{"formula": "rock-salt TiC", "case": "+1.5% uniaxial strain along [110]", "measured": "unstrained TiC (Fm-3m): volume 10.13 Å³/atom (diffraction)", "xc": "MEAM (force field)", "atomic volume [Å3/atom]": 10.9}
{"formula": "zinc-blende GaN", "case": "+2.4% biaxial strain in the (110) plane", "measured": "unstrained GaN (P63mc): volume 11.52 Å³/atom (diffraction)", "xc": "r²SCAN+D4", "atomic volume [Å3/atom]": 11.7}
{"formula": "V2Sn", "sg": "I4/mmm", "case": "at 6 GPa", "xc": "r²SCAN+SOC", "atomic volume [Å3/atom]": 15.1}
{"formula": "AgMg2AlTe4", "sg": "I-42m", "case": "at 1.5 GPa", "xc": "HSE06 hybrid DFT", "atomic volume [Å3/atom]": 31.2}